* triclinic Al4B2N2As3P in P1, at 15 GPa: evGW0@r2SCAN (remark: doubtful) calculated E_gap 0.70 eV
* tetragonal YNbO4, +2% biaxial strain in the (001) plane: DFT (LDA) conduction-band effective mass 1.96 m₀
* Co3PtNi2 in I41/amd, +1.2% biaxial strain in the (001) plane: DFT-PBEsol lattice strain perpendicular to the (001) planes -1.403 %
* monoclinic CH7N7O4 in Pc, at 4.5 GPa: HSE06+D3 atomic volume 7.8 A^3/atom; vs expt.: CH7N7O4 (Pc) at ambient pressure: volume 9.59 Å³/atom (293 K, diffraction)
* Pb7Se5Te2 in R3m: DFT-r2SCAN D_calc 6.199 g cm⁻³, mean nearest-neighbour distance 2.901 angstrom, a-axis lattice constant 4.260 angstrom, lattice constant c 107.4 angstrom, average distance from the Pb site to its 4 nearest neighbors 3.071 angstrom
* tetragonal Al3B2Sb5 in I-4m2: DFT-r2SCAN hole eff. mass (directional harmonic avg.) 0.188 m₀
* rhombohedral Al7P5As2 in R3m: r2SCAN+rVV10 (remark: doubtful: it includes the strain energy of another functional's geometry) enthalpy of formation -0.69 eV/atom
* PtCo3 in Imm2: DFT-PBEsol atomic volume 11.7 A^3/atom
* KRuBi2O6 in R3: DFT-PBEsol (remark: doubtful) highest spin magnetic moment among all atomic sites 0.858 μB
* K2NiF4-type La2CoO4: DFT-HSE06 (remark: doubtful: the run may have ended in a false, metastable or unconverged electronic or spin state) highest spin magnetic moment among all atomic sites 0.944 μB; vs expt.: La2CoO4 (phase not stated): ordered moment 2.9 μB (single crystal, for Co, same in both magnetic phases, not corrected for zero-point reduction, neutron diffraction)
* MnNi4 in I4/m: DFT-PBEsol N(E) within ~0.2 eV of E_F 1.290 states/eV per atom, spin polarization ratio near the Fermi energy -36.74 %, highest spin magnetic moment among all atomic sites 3.125 μB, magnetocrystalline anisotropy energy (MAE, easy axis positive) -0.036 meV per atom, uniaxial magnetocrystalline anisotropy constant K_u (positive for easy axis) -0.537 MJ/m³, orbital magnetic moment of the most magnetic element 0.014 μB; vs expt.: Ni0.8Mn0.2 (alloy): ordered moment 0.98 μB (for Mn, 96 K, in 20 kOe field, neutron diffuse scattering)
* orthorhombic Sn2SeTe in Pmn2_1, +1.6% uniaxial strain along [100]: DFT-HSE06 calculated E_gap 0.85 eV
* tetragonal Pt3Cu5 in P4mm, on the lattice of Ni3Cu5: DFT-r2SCAN N(E) within ~0.2 eV of E_F 0.419 states/eV per atom
* trigonal LaAlWO6 in P312: DFT-HSE06 atomic volume 12.8 A^3/atom
* Mg2ZnSnO4 in C2/m: DFT (LDA) (remark: doubtful: it includes the strain energy of another functional's geometry) enthalpy of formation -2.02 eV/atom
* MgCd3SeTe3 in R3m: PET-OMAD-S (machine-learned potential) elastic constant C44 11.88 GPa, polycrystalline Poisson's ratio ν (Hill average) 0.349, longitudinal wave velocity of the polycrystalline aggregate 3.345 km s⁻¹, transverse acoustic velocity v_T in polycrystalline form 1.609 km s⁻¹, Θ_D (elastic) 169.2 K
* Sr2S3 in P-1: MGGAC conduction-band effective mass 0.48 m₀
* orthorhombic NbCoNi in Cmcm: SCAN+rVV10 atomic volume 12.6 A^3/atom
* orthorhombic S8O in Pca2_1, at 4 GPa: HSE06+D3(BJ) calculated E_gap 2.98 eV
* tetragonal Li2MnCl4 in I-42m, spins parallel: DFT-r2SCAN net spin moment 0.71 μB per atom
* orthorhombic Ir3Co13 in Cmm2: MACE-MPA-0 (machine-learned potential) G_H 103.7 GPa, Young's modulus (Voigt–Reuss–Hill average) 269.1 GPa, polycrystalline Poisson's ratio ν (Hill average) 0.297, longitudinal wave velocity of the polycrystalline aggregate 5.488 km s⁻¹, transverse acoustic velocity v_T in polycrystalline form 2.949 km s⁻¹, Θ_D (elastic) 432.0 K
* monoclinic K2Ti4O9 in C2/m, -1.2% uniaxial strain along [010]: DFT-r2SCAN (remark: doubtful) hole eff. mass (directional harmonic avg.) 5.370 m₀
* Zr2Te in P63/mmc: DFT-HSE06 atomic volume 24.1 A^3/atom
* trigonal Cu2HfP2 in P-3m1: PET-OMAD-S (machine-learned potential) atomic volume 14.9 A^3/atom